Formula; Symmetry; Case; Method; Remark; Result; experiment
CaV2O5; Pmmn; Cr substituting for V, 1 in 8; PBEsol; not the ground state; "net spin magnetic moment per cell 9 Bohr magnetons; maximum local spin moment 1.905 Bohr magnetons"; -
hexagonal ScAu₅; P6̄2m; (101̄0) surface, t_film = 4.3 Å; SG4; doubtful: it includes the strain energy of another functional's geometry; surface energy γ 1.35 J/m²; -
hexagonal SnZnTe₂; P6₃mc; freestanding sheet, 1L; HISS; -; calculated lowest direct band-gap energy E_dir 1.991 eV; -
tetragonal NbVB; I4/mmm; (100) surface, t_film = 6.6 Å; HSE06; -; average DOS within approximately ±0.2 eV of the Fermi level 0.542 states/eV per atom; -
LaSnO; P4/nmm; -; SevenNet-0 (machine-learned potential); -; bulk modulus B0 54 GPa; -
trigonal TlAlMo₂O₈; P3̄m1; point defect V_O⁰ (2-fold site), 36-atom supercell; HISS; -; calculated energy separation between the highest filled and lowest empty states 2.781 eV; -
orthorhombic CsHO; Pnma; (110) surface, t_film = 9.2 Å; PBEsol; -; valence band maximum below the vacuum level 3.77 eV; -
orthorhombic BaAsF; Cmcm; -; PBEsol; doubtful; average DOS within approximately ±0.2 eV of the Fermi level 0.159 states/eV per atom; -
hexagonal TiAgIn; P6₃/mmc; -; PET-OMAD-S (machine-learned potential); -; wavenumber of the lowest-lying optical phonon at the Brillouin zone centre (negative if imaginary) 46.30 cm⁻¹; -
tetragonal Sr₂Pd₃CuSb₄; P4̄m2; -; LDA; -; average DOS within approximately ±0.4 eV of the Fermi level 0.398 states/eV per atom; -
orthorhombic TaCuGe; Pnma; (001) surface, t_film = 14.7 Å; r²SCAN+SOC; -; surface energy γ 2.07 J/m²; -
Ba2Cu2Cd2S5; C2/m; -; PBEsol; -; "calculated largest energy gap near the Fermi level 1.185 eV; calculated energy separation between the highest filled and lowest empty states 1.185 eV"; band gap 2.21 eV (UV-vis diffuse reflectance)
monoclinic Mg₂Cd₅S₅Se₂; Cm; point defect V_Cd⁰ (site 5 of 5), 28-atom supercell; r2SCAN; -; "average outward displacement of the defect's nearest neighbors -0.134 Å; maximum host-atom displacement Δr_max 0.291 Å"; -
orthorhombic TiTaNi₂Al₄; Pmm2; -; LDA; -; atomic volume 13.7 Å³ per atom; -
rhombohedral Ca₂Mg₃Zn; R3̄m; point defect Oᵢ⁰, 24-atom supercell; r²SCAN+D3(BJ); -; average DOS within approximately ±0.4 eV of the Fermi level 0.533 states/eV per atom; -
monoclinic Cs₂H₄AsPO₈; C2; -; PBEsol; -; mixing enthalpy with respect to Fdd2 CsH₂PO₄ and Fdd2 CsH₂AsO₄ 0.833 meV/atom; -
monoclinic TaPtSi; P2₁/m; -; PBEsol; -; "average DOS within approximately ±0.4 eV of the Fermi level 0.315 states/eV per atom; arithmetic mean of the Voigt and Reuss shear moduli 90.78 GPa; Young's modulus E in the Hill approximation 238.9 GPa; isotropic Poisson ratio (VRH) 0.316; longitudinal acoustic velocity (polycrystalline average) 4.788 km/s; polycrystalline shear wave velocity 2.483 km/s"; -
trigonal Hg₅ZnTe₆; P3m1; point defect V_Te⁰ (site 6 of 6), 48-atom supercell; r2SCAN; -; "average outward displacement of the defect's nearest neighbors -0.437 Å; maximum host-atom displacement Δr_max 3.132 Å"; -
tetragonal HfNi₈; I4/mmm; (100) surface, t_film = 7.6 Å; r2SCAN; doubtful: it includes the strain energy of another functional's geometry; surface energy γ 2.54 J/m²; -
monoclinic Y₃Sc₃In₂N₈; P2/m; point defect V_In⁰ (site 2 of 2), 32-atom supercell; r2SCAN; -; "calculated largest energy gap near the Fermi level 0.795 eV; calculated energy separation between the highest filled and lowest empty states 0.000 eV"; -
Ga3AlAsSb3; P1; neutral Al vacancy, 32-atom cell, from the pure elements; r²SCAN+SOC; doubtful: it includes the strain energy of another functional's geometry; E_form 2.51 eV; -
TiCoAl; Cmcm; (100) surface, 7.7 Å film; HSE12; -; work function φ 4.17 eV; -
tetragonal In₂TeS₄; I4/m; -; HSE06; -; "calculated largest energy gap near the Fermi level 2.446 eV; calculated energy separation between the highest filled and lowest empty states 2.446 eV"; -
NbIr2Rh; P4/mmm; neutral Rh-on-Ir antisite, 32-atom cell, from the pure elements; r²SCAN+SOC; -; E_form 0.12 eV; -